CaHgFeF6 (space group P-31c) was studied in PBE+U, where its V/N equals 16 Å3/atom.

Within SevenNet-0+D3(BJ) (machine-learned potential), K2ClBr (space group Cm) is found to have a V/N of 33 Å3/atom.

In2GaAlSe6 (space group P-6m2, #187) (at 1.5 GPa) was studied in PBEsol, where its V/N equals 24 Å3/atom.

Within r²SCAN, PdPtSi2 (space group Pmn21, #31) (+3% biaxial strain in the (001) plane) is found to have a V/N of 15 Å3/atom.

Within LDA, RbLiPb2Cl6 (space group P4/mmm) is found to have a V/N of 33 Å3/atom.

Within PET-MAD-S 1.6+D3(BJ) (machine-learned potential), LaNbO4 (space group I41/a) is found to have a V/N of 14 Å3/atom. Experiment gives LaNbO4 (C2/c) a volume of 13.95 Å³/atom (diffraction).

Within PET-OMat-S (machine-learned potential), Cd2Na (space group P63/mmc, #194) (at 6 GPa) is found to have a V/N of 21 Å3/atom.

WHf2SiO8 (space group P3m1, #156) (at 4 GPa) was studied in PBEsol, where its V/N equals 24 Å3/atom.

HfTa3NbC5 (space group I4mm) (+0.75% biaxial strain in the (100) plane) was studied in PBEsol, where its V/N equals 11 Å3/atom.

Within PET-MAD-S 1.6 (machine-learned potential), SrPbNb2O6 (space group P4/mmm, #123) is found to have a V/N of 13 Å3/atom.

BaSrTi2O6 (space group P4mm, #99) (-1.2% uniaxial strain along [100]) was studied in PET-OMAD-S (machine-learned potential), where its V/N equals 12 Å3/atom.

Within PET-OMat-S (machine-learned potential), ordered Sr0.5Ca0.5 (space group R-3m, #166) is found to have a V/N of 48 Å3/atom.